Computed values

1. MoPt (Pmma), +0.75% equibiaxial strain in (010): DFT-PBEsol volume per atom 15.0 A^3/atom
2. cubic diamond (carbon): PET-OMAD-S (machine-learned potential) volume per atom 5.6 A^3/atom [experiment: volume = 5.67 Å³/atom (293 K, diffraction)]
3. stishovite (silicon(IV) oxide) (P42/mnm), [110] axis strained uniaxially by +2%: PBEsol+D3(BJ) volume per atom 7.9 A^3/atom [experiment: unstrained SiO2 (P42/mnm): volume = 7.77 Å³/atom (diffraction)]
4. cubic tripotassium bismuthide: DFT-PBEsol volume per atom 39.0 A^3/atom [experiment: K3Bi (P63/mmc): volume = 45.17 Å³/atom (diffraction)]
5. W3Ru (Pm-3m): revPBE volume per atom 15.9 A^3/atom
6. CdO (Fm-3m), at 6 GPa: DFT-r2SCAN volume per atom 12.6 A^3/atom [experiment: CdO (Fm-3m) at ambient pressure: volume = 12.94 Å³/atom (diffraction)]
7. elemental tantalum (Im-3m): DFT-PBE volume per atom 18.3 A^3/atom [experiment: volume = 18.06 Å³/atom (diffraction)]
8. perovskite potassium metatantalate, -3.6% equibiaxial strain in (001): DFT-r2SCAN volume per atom 12.0 A^3/atom [experiment: unstrained KTaO3 (Pm-3m): volume = 12.69 Å³/atom (298 K, diffraction)]
9. rock salt indium mononitride: DFT-r2SCAN volume per atom 12.6 A^3/atom [experiment: InN (P63mc): volume = 15.39 Å³/atom (diffraction)]
10. TaSiAs (P4/nmm): DFT-r2SCAN volume per atom 16.1 A^3/atom [experiment: volume = 16.03 Å³/atom (diffraction)]
11. zinc blende beryllium selenide, [110] axis strained uniaxially by +1.2%: DFT-PBE volume per atom 17.5 A^3/atom
12. Pb2CdTe3 (P-3m1): PET-OMAD-S (machine-learned potential) volume per atom 31.1 A^3/atom
13. layered lithium cobalt dioxide (R-3m), -0.75% equibiaxial strain in (0001): PET-OMAD-S (machine-learned potential) volume per atom 7.8 A^3/atom [experiment: unstrained LiCoO2 (R-3m): volume = 8.06 Å³/atom (diffraction)]
14. L12 TiPd3: DFT (LDA) volume per atom 14.1 A^3/atom [experiment: volume = 13.94 Å³/atom (diffraction)]
15. titanium (P6/mmm), -0.5% equibiaxial strain in (0001): PET-OMat-S (machine-learned potential) volume per atom 17.0 A^3/atom [experiment: unstrained Ti (P63/mmc): volume = 17.66 Å³/atom (diffraction)]
16. AlBNP (P3m1): PET-OMat-S+D3(BJ) (machine-learned potential) volume per atom 11.3 A^3/atom